Simulation summary

With GLLB-SC, we obtain for a (110)-oriented magnesium monoxide surface (10.5 Å thick film) a calculated E_gap of 5.75 eV. In the lab, bulk MgO (Fm-3m) shows a band gap of 7.83 eV.
With DFT (PBE), we obtain for a (10-10)-oriented Al₂Cu surface (P-3m1, trigonal) (12.5 Å thick film) a calculated E_gap of 0.00 eV. In the lab, bulk Al2Cu (Al2Cu type, I4/mcm) shows a band gap of 0 eV (a metal, no gap).
Calculations on GeHfO4 (P21/m) with HSE06@PBE yield a calculated E_gap of 5.77 eV.
Calculations on a free-standing 2D crystal of Sn₂SiGeSe₈ with RPBE+D3 yield a calculated E_gap of 0.24 eV.
Calculations on MoCrC2 (P-3m1) with rev-vdW-DF2 yield a calculated E_gap of 0.00 eV.
With revPBE, we obtain for a (001)-oriented film of cadmium monoxide (thickness ≈ 12 Å, Cu substituted for the outermost Cd) a calculated E_gap of 0.00 eV.
Calculations on a sheet of CrPS4 (C2/m) (2 layers) with HSE03 yield a calculated E_gap of 1.85 eV. As measured, bulk CrPS4 (C2/m) has an optical gap of 1.4 eV (optical absorption edge).
With DFT (r2SCAN), we obtain for the (11-20) surface of BaSrO2 (R-3m) (5.7 Å film) a calculated E_gap of 1.39 eV.
With rev-vdW-DF2, we obtain for a (0001)-oriented D019 WIr₃ surface (4.4 Å thick film) a calculated E_gap of 0.00 eV.
Calculations on a free-standing 2D crystal of W₂MoS₆ (Cm, monoclinic) (2-layer) with rVV10 yield a calculated E_gap of 1.20 eV.
With HSE03, we obtain for ScGa3O6 (Cm) a calculated E_gap of 4.35 eV.
Calculations on Ga₂Te₂Se (Cc, monoclinic) with B3LYP yield a calculated E_gap of 2.12 eV. In the lab, Ga2Te2Se (defect zincblende with ordered vacancy planes, F-43m) shows a band gap of 1.22 eV (optical transmission and reflectance).
With HSE06@PBE, we obtain for a (110)-oriented aluminium antimonide surface (6.6 Å thick film) a calculated E_gap of 0.64 eV. In the lab, bulk AlSb (F-43m) shows a band gap of 1.6 eV (300 K).
With DFT (PBEsol), we obtain for monoclinic InGaO₃ (C2/m, monoclinic) a calculated E_gap of 1.60 eV. In the lab, InGaO3 (C2/m) shows a band gap of 3.3 eV (β-Ga2O3 type, approximate).
Calculations on a (110)-oriented YScInN₃ surface (I4mm, tetragonal) (9.3 Å thick film) with DFT (PBEsol) yield a calculated E_gap of 0.89 eV.
Calculations on the (11-20) surface of Al2O3 (R3m) (4.5 Å film) with HSE06@PBE yield a calculated E_gap of 4.67 eV. In experiments on bulk Al2O3 (phase not stated), the band gap is 8.7 eV.
Calculations on the (11-20) surface of MgGeN2 (P3m1) (4.8 Å film) with DFT (PBEsol) yield a calculated E_gap of 0.87 eV. Experimentally, MgGeN2 (Pna21) has a band gap of 4.28 eV (film, optical transmittance).
With HSE06@PBE, we obtain for InGaSe₂ (Pm, monoclinic) a calculated E_gap of 1.12 eV.
With B3LYP, we obtain for CdZnO₂ (P-4m2, tetragonal) a calculated E_gap of 1.80 eV.
With HSE03, we obtain for a free-standing 2D crystal of O1-nickel(IV) oxide (P-3m1, trigonal) (3-layer) a calculated E_gap of 2.30 eV.
Calculations on a (100)-oriented BaTeS₂ surface (P-42₁m, tetragonal) (14.4 Å thick film) with PW91 yield a calculated E_gap of 1.23 eV.
Calculations on a free-standing 2D crystal of Si₄H (H → F in the outermost H layer) with DFT (PBEsol) yield a calculated E_gap of 0.74 eV.
With DFT (LDA), we obtain for a sheet of Ga2TeSe (P3m1) (3 layers) a calculated E_gap of 0.46 eV. Experimentally, GaTe0.5Se0.5 (alloy, monoclinic, C2/m) has a band gap of 1.8 eV (nanostructure, photoluminescence).
Calculations on a (100)-oriented magnesium metasilicate surface (C2/m, monoclinic) (20.8 Å thick film) with HSE06@PBE yield a calculated E_gap of 4.96 eV. Experiment gives bulk MgSiO3 (enstatite, Pbca) a band gap of 8.8 eV (300 K, normal-incidence specular reflectance).